Simulation summary

HSE06 run on Fr2K2Br3Cl (Pm) finished: formation energy from the elements = -1.92 eV/atom
rVV10 run on HfZrPtSe6 (P3m1), +1% biaxial strain in the (0001) plane, other dimensions held (remark: without LO-TO splitting) finished: top zone-centre optical mode = 240 cm^-1
HSE06 run on MnMo2Al3 (Cmmm) (remark: not the ground state) finished: density of states within about 0.4 eV of the Fermi energy = 0.562 states/eV per atom, highest spin moment of any atom = 3.947 μB
PBEsol run on Ba2MgAu (P4/mmm) finished: orientationally averaged ρλ figure of merit = 13.64 10⁻¹⁶ Ω m², basal-plane resistivity scaling figure of merit (ρ0λ) = 12.81 10⁻¹⁶ Ω m², ρλ product along [001] = 15.68 10⁻¹⁶ Ω m², Poisson's ratio from the Hill-averaged bulk and shear moduli = 0.279, longitudinal acoustic velocity (polycrystalline average) = 2.669 km s⁻¹, transverse acoustic velocity vT in polycrystalline form = 1.478 km s⁻¹
PBEsol run on Ba3P2O8 (R-3m) finished: lowest ω_opt(Γ) (< 0 if imaginary) = 59.57 cm^-1, average electronic part of the relative permittivity = 3.384, static refractive index n(0) averaged over directions = 1.839, optical anisotropy Δn (ne − no) = -0.004; vs experiment: refractive index 1.645 (at 589 nm, greatest principal value)
HSE06 run on zinc-blende HgSe, -2% biaxial strain parallel to (111) finished: volume per atom = 28.9 Å³ per atom; vs experiment: unstrained HgSe (F-43m): volume 28.15 Å³/atom (diffraction)
PBEsol run on AuCu2Al (Pmmm) finished: volume per atom = 13.5 Å³ per atom
PET-OMAD-S (machine-learned potential) run on ordered Cd0.5Hg0.5S (P3m1) finished: formation energy from the elements = -0.41 eV/atom
MS-B86bl run on Mg6CuGa2 (P-62m) finished: calculated band gap Eg = 0.00 eV
HSE06 run on K2PbGeBr6 (R3), at 3 GPa finished: calculated band gap Eg = 2.52 eV
PBEsol+DMFT run on Ta2NbVN4 (P4mm) (remark: not the ground state) finished: largest paramagnetic-state d-shell local moment at long times = 0.947 μB, largest instantaneous d-shell magnetic moment = 1.942 μB, quasiparticle mass enhancement = 1.710
r²SCAN run on Be3Zn3S5Se (P3m1), -1% biaxial strain parallel to (0001) (remark: without LO-TO splitting) finished: top zone-centre optical mode = 631 cm^-1
HSE06 run on Cr3MnGa2 (P4mm) finished: single-crystal elastic constant C33 = 300.3 GPa, single-crystal elastic constant C44 = 133.7 GPa, Poisson's ratio from the Hill-averaged bulk and shear moduli = 0.251, longitudinal acoustic velocity (polycrystalline average) = 6.918 km s⁻¹, transverse acoustic velocity vT in polycrystalline form = 3.989 km s⁻¹, ΘD (elastic) = 576.8 K
PBEsol run on ordered Cs0.75Na0.25Au (Pm-3m) finished: formation energy from the elements = 0.00 eV/atom
PBEsol run on YPdAu4 (F-43m) (remark: without LO-TO splitting) finished: top zone-centre optical mode = 247 cm^-1
HSE06 run on Al2ZnGeO6 (R3) finished: crystal density = 5.265 g/cm3, mean nearest-neighbour distance = 1.872 Å, length of lattice vector a = 4.876 Å, lattice constant c = 13.23 Å, ⟨dNN⟩ (Al site, 6-fold coordination) = 1.922 Å